Calculated properties

Mg7CrSn4N12 (Pmn21) by r2SCAN -> theoretical band gap 1.82 eV
Zr2Nb2Zn (I4/mmm) by r2SCAN -> resistivity at 300 K of a square wire 8 nm wide in r2SCAN 43.5 μΩ cm
SiO2 (Ama2) by r2SCAN -> volume 15.2 Å³ per atom; vs measured: SiO2 (P3221): volume = 12.56 Å³/atom (298 K, diffraction)
Ni3CuGe6 (I4/mmm), (100) slab, nonmagnetic calculation by r2SCAN -> work function 4.74 eV
Pa3Tc2RuSn3 (P-62m) by r2SCAN -> density 11.81 g/cm³, energy above competing phases 48 meV/atom, cohesive energy 5.74 eV/atom, states at Fermi level 0.79 per eV per atom
Hf2Ta6MoSn3 (Cccm), (130) slab by r2SCAN -> surface energy 2.11 J/m²
CsCl-type ScCu by r2SCAN -> density 5.32 g/cm³, energy above competing phases -36 meV/atom, cohesive energy 4.23 eV/atom, states at Fermi level 0.62 per eV per atom
Hg2W3MoSe6S2 (P-3m1), temperature: 600, bands: hse06 by Boltzmann transport with scattering in proportion to the density of states (r2SCAN's bands fitted to HSE06's, with spin-orbit coupling) -> Seebeck coefficient without doping at 600 K, with scattering in proportion to the density of states 298 μV/K
La2GaAlO6 (R-3) by HSE06 -> theoretical band gap 5.90 eV
ScIr(BO3)2 (R-3), (10-17) slab by r2SCAN -> surface energy 1.55 J/m²
Er5Si3 (P63/mcm) by r2SCAN+rVV10 -> spin polarisation of the current, negative for the minority spin 0.00 %, root-mean-square Fermi velocity 2.61 10⁵ m/s, lowest plasma frequency of any direction 1.87 eV, resistivity times mean free path 39.6 10⁻¹⁶ Ω m², resistivity times mean free path, along the best axis 33.0 10⁻¹⁶ Ω m², resistivity times mean free path, along the worst axis 44.0 10⁻¹⁶ Ω m²
MgSb2O (Pmna) by r2SCAN, for the best-conducting or the mean polarisation (remark: above a zero of ε1 at 0.21 eV that is too damped to count) -> energy of the lowest plasmon for the best-conducting or the mean polarisation 5.09 eV